First-principles data

Within PW91, FePd in R3̄m is found to have a magnetic moment of 1.58 μB per atom. Measurements on Fe0.5Pd0.5 (alloy, Fm-3m) find a saturation moment per atom of 1.586 μB.
Within DFT (PBE), ordered Mg₀.₂₅Cd₀.₂₅Zn₀.₅O in Pmm2 (-1% biaxial strain in the (100) plane) (remark: doubtful) is found to have a directionally averaged hole effective mass (harmonic mean) of 0.543 m₀.
Pb2ZrTiO6 in P4/mmm (at 5 GPa, started as Cmmm) was studied in DFT (PBE), where its lattice constant a equals 5.695 Å, its unit-cell edge length c equals 4.067 Å, its volumetric mass density equals 8.177 g/cm3, its avg. NN distance r_NN equals 2.153 Å and its minimum Pb–neighbor distance d_min equals 2.848 Å.
Within SevenNet-0 (machine-learned potential), ordered GeS₀.₅Se₁.₅ in C2 (-1.2% biaxial strain in the (001) plane) is found to have a total energy per atom referenced to zero strain of 0.714 meV per atom and a ⟨σ_∥⟩ (tension positive) of -0.342 GPa.
Within DFT (PBE), cotunnite HfO2 in Pnma (-2% biaxial strain in the (010) plane) is found to have a total energy per atom referenced to zero strain of 12.72 meV per atom and a ⟨σ_∥⟩ (tension positive) of -10.10 GPa.
CrGe₂Sc in Cmcm (on the lattice of YCrGe2) was studied in DFT (PBE), where its magnetic moment equals 0.58 μB per atom.
Ge₆PbSi₅ in P3m1 (-1.5% uniaxial strain along [0001]) was studied in DFT (r2SCAN), where its N(E) within ~0.4 eV of E_F equals 0.098 states/eV per atom, its total energy per atom referenced to zero strain equals 2.818 meV per atom and its applied uniaxial stress (σ > 0 for tension) equals -2.438 GPa.
Cl₄Cs₂Fe in I4/mmm was studied in SevenNet-l3i5 (machine-learned potential) (remark: without LO-TO splitting), where its highest-frequency Γ mode without LO–TO splitting equals 228 cm-1.
ReS₃SeW in P3m1 was studied in DFT (LDA) (remark: doubtful: it includes the strain energy of another functional's geometry), where its enthalpy of formation equals -0.61 eV per atom.
cubic AsIn in F4̄3m (+1.2% biaxial strain in the (111) plane) was studied in B3PW91 (remark: doubtful: the step to a band edge, which was taken from another method's bands, may not hold here), where its calculated direct gap E_g,dir equals 0.428 eV. When unstrained AsIn (sphalerite, F-43m) is measured, the band gap is 0.36 eV (at Γ).
Within DFT (PBE), AsBrCaMg in Pmm2 (at 1 GPa) is found to have a longest center-to-vertex distance in the Ca coordination polyhedron of 2.886 Å and a ΔV/V_0 of -4.709 %.
CsAuCuCl3 in Ama2 (-1.6% uniaxial strain along [100]) was studied in DFT (PBE), where its total energy per atom referenced to zero strain equals 0.359 meV per atom and its applied uniaxial stress (σ > 0 for tension) equals -0.234 GPa.
Within rev-vdW-DF2, Bi₂SnTe₄ in R3̄m is found to have an enthalpy of formation of -0.25 eV per atom. Experimentally, it has a formation enthalpy of -170.5 kJ/mol, or -0.2524 eV/atom (298 K, EMF).
Within SevenNet-0 (machine-learned potential), Ca₃O₇OsZr in I4mm is found to have an enthalpy of formation of -2.45 eV per atom.
AlAuIN in R3m was studied in r2SCAN+D3(BJ), where its N(E) within ~0.2 eV of E_F equals 0.284 states/eV per atom and its mean Fermi velocity ⟨v_F⟩ equals 7.301 10⁵ m/s.
Cr₃N₄Zr in Cmmm was studied in DFT (PBE) (remark: not the ground state; doubtful), where its N(E) within ~0.2 eV of E_F equals 0.393 states/eV per atom and its spin polarization near the Fermi level equals 28.23 %.
γ-O₃W (+2.4% shear strain between [010] and [100]) was studied in DFT (PBEsol) (remark: doubtful: the cells may differ in a second way, such as a distortion that only some of them made, so their differences needn't come from the stated change), where its avg. NN distance r_NN equals 1.810 Å, its minimum first-shell distance around W equals 1.789 Å and its longest center-to-vertex distance in the W coordination polyhedron equals 2.096 Å.
FeNbP in F4̄3m was studied in DFT (PBEsol), where its C44 equals 112.5 GPa, its Poisson's ratio (Voigt–Reuss–Hill average) equals 0.288, its longitudinal sound speed in the polycrystalline material equals 7.288 km s⁻¹, its transverse acoustic velocity v_T in polycrystalline form equals 3.977 km s⁻¹ and its Debye temperature (elastic) equals 549.7 K.
Within MACE-MPA-0 (machine-learned potential), ordered Ge₀.₅Sn₀.₅ZrO₄ in Amm2 is found to have an enthalpy of formation of -2.50 eV per atom.
CoNa₅O₂S in P4/mmm (-1.5% biaxial strain in the (001) plane) was studied in DFT (PBE), where its calculated energy band gap equals 0.77 eV.
Within LDA (VWN), ordered WS₀.₅Se₁.₅ in P3m1 (-1.5% uniaxial strain along [1-100]) is found to have a directionally averaged hole effective mass (harmonic mean) of 0.837 m₀.
Co₃Mn₂S₂ in R3̄m (-1.5% biaxial strain in the (0001) plane) was studied in DFT (PBEsol), where its volume per atom equals 12.2 Å³ per atom.
Ga₃LaRh in I4mm was studied in PET-OMat-S (machine-learned potential) (remark: without LO-TO splitting), where its highest-frequency Γ mode without LO–TO splitting equals 231 cm-1.
ordered Sr₀.₅Ca₀.₅HfO₃ in P4/mmm was studied in DFT (PBE), where its effective mass of electrons equals 0.48 m₀.
ceria (CeO₂) in Fm3̄m (+4.5% uniaxial strain along [111], other dimensions held) was studied in DFT (PBE), where its total energy per atom referenced to zero strain equals 16.65 meV per atom and its applied uniaxial stress (σ > 0 for tension) equals 8.563 GPa.
Mn2Ni4MgGa in R-3m was studied in MACE-MPA-0 (machine-learned potential), where its bulk modulus equals 138 GPa.
Within PBE+D3(BJ), SnReSSe3 in P3m1 (-1% biaxial strain in the (0001) plane) is found to have a volume per atom of 21.4 Å³ per atom.
Al₄CuRh in I422 (+2% uniaxial strain along [110]) was studied in DFT (PBE), where its N(E) within ~0.2 eV of E_F equals 0.407 states/eV per atom, its total energy per atom referenced to zero strain equals 2.405 meV per atom and its applied uniaxial stress (σ > 0 for tension) equals 2.520 GPa.
Within DFT (PBE), CdMgO₃Zn in Cm (-3% biaxial strain in the (001) plane) is found to have a volume per atom of 13.3 Å³ per atom.
ordered W₀.₈₇₅Mo₀.₁₂₅ in C2/m (+1.6% uniaxial strain along [010]) was studied in SevenNet-l3i5 (machine-learned potential), where its volume per atom equals 16.2 Å³ per atom.
CaCdZnTe3 in P3m1 was studied in SevenNet-0+D3(BJ) (machine-learned potential) (remark: without LO-TO splitting), where its highest-frequency Γ mode without LO–TO splitting equals 218 cm-1.
Within DFT (PBEsol), Li₈O₆V in R3̄ is found to have a largest atomic spin magnetic moment of 0.799 μ_B.